Simulation summary

PET-OMAD-S (machine-learned potential) gives zinc-blende BP [F-43m] an E_form of -0.44 eV per atom. When it is measured, the formation enthalpy is -115 kJ/mol (give or take 0.024, from β-rhombohedral boron and white phosphorus, at 298 K, by fluorine combustion calorimetry). DFT-HSE06 gives AsO8TaY2 [Cm] (biaxially strained by -1% in the (100) plane) a calculated VBM–CBM gap of 4.36 eV. DFT-PBE predicts that Ge11Si [P3m1] (+0.75% axial strain in the [11-20] direction) has a cell length a of 4.042 Å, a lattice parameter c of 19.98 Å, a density of 4.835 g cm⁻³, an avg. NN distance r_NN of 2.475 Å, a shortest Si–neighbor distance in the first coordination shell of 2.443 Å and a longest Si bond length in the first coordination shell of 2.469 Å. optB88-vdW predicts that LiNb2O5 [Cmmm] has a calculated VBM–CBM gap of 0.00 eV. mBJ gives Al2N4ScY [Pm] a calculated direct gap E_g,dir of 3.875 eV. PW91 predicts that ordered Si0.5Ge0.5 [Pm] (+1.6% axial strain along [010] at fixed cross-section) (remark: doubtful: the gap is so narrow that the bands may be inverted) has a m_h* (harmonic average over directions) of 0.134 mₑ. PET-OMat-S (machine-learned potential) gives Rb4CuAsBr3 [P-6m2] a stiffness matrix element C44 of 0.92 GPa. DFT-PBEsol gives rutile VO2 [P42/mnm] (+2.25% biaxial strain in the (110) plane) a cell length a of 4.572 Å, a lattice parameter c of 2.870 Å, a density of 4.593 g cm⁻³, an avg. NN distance r_NN of 1.923 Å, a shortest V–neighbor distance in the first coordination shell of 1.915 Å and a longest V bond length in the first coordination shell of 1.978 Å. As measured, unstrained VO2 (rutile, P42/mnm) has a = 4.54 Å (X-ray diffraction) and a density of 4.67 g/cm³. DFT-r2SCAN predicts that B2 AuZn [Pm-3m] has an average volume per atom of 15.6 A^3/atom. In experiments on AuZn (Pm-3m), the volume is 15.58 Å³/atom (diffraction). DFT-r2SCAN gives CuInSn [I4mm] a calculated VBM–CBM gap of 0.00 eV. PBE0 gives ordered Sn0.375Si0.125Ge0.5 [Cm] (remark: doubtful: the k-mesh, or the interpolation on it, may be too coarse) a calculated VBM–CBM gap of 0.46 eV. PET-MAD-S 1.6 (machine-learned potential) gives GST-124 (GeSb2Te4) [R3m] (remark: doubtful: it includes the strain energy of another functional's geometry) an E_form of -0.10 eV per atom. In the lab, GeSb2Te4 (phase not stated) shows a formation enthalpy of -92 kJ/mol, or -0.136 eV/atom. PET-OMat-S (machine-learned potential) gives NbS4V [Cmmm] an average volume per atom of 19.3 A^3/atom. DFT-PBEsol predicts that ordered CsTlI1.5Cl1.5 [R3m] has a calculated VBM–CBM gap of 0.53 eV. AM05 predicts that CrSi [P63/mmc] has a total magnetic moment per atom of 0.83 μB per atom. mBJ gives ordered Hf0.5Zr0.25Ti0.25O2 [P-42m] a calculated VBM–CBM gap of 4.33 eV. DFT-PBE predicts that Cu4CoNiSn2 [Amm2] (+2.4% uniaxial strain along [001]) has an average volume per atom of 14.0 A^3/atom. DFT-HSE06 predicts that GeSb2Se4 [R3m] has a calculated direct gap E_g,dir of 0.349 eV. MACE-MPA-0 (machine-learned potential) gives As5GaIn5N [P3m1] an average volume per atom of 26.7 A^3/atom. DFT-PBEsol predicts that trilithium vanadate (Li3VO4) [Pmn2_1] (under 6 GPa pressure) has an average volume per atom of 9.7 A^3/atom. Experiment gives Li3VO4 (Pmn21) at ambient pressure a volume of 10.65 Å³/atom (diffraction). HSEsol predicts that In2O3 [Ia-3] (on the lattice of Gd2O3) has a calculated direct gap E_g,dir of 1.567 eV. When unstrained In2O3 (cubic bixbyite, Ia-3) is measured, the band gap is 2.9 eV. WC gives OsRu [Cmmm] (same cell size and shape as RuFe) a near-Fermi-level density of states (DOS, window half-width ≈ 0.2 eV) of 1.559 states/eV per atom, an average Fermi velocity of 3.974 10⁵ m/s and a highest spin magnetic moment among all atomic sites of 0.000 μ_B. DFT-PBEsol gives PtNiGa2 [P4/mmm] (+2.4% biaxial strain in the (001) plane) an average volume per atom of 13.4 A^3/atom. DFT-PBE gives CoNiSi2Ta [I-4m2] (same cell size and shape as HfCoNiSi2) a total magnetic moment per atom of 0.15 μB per atom.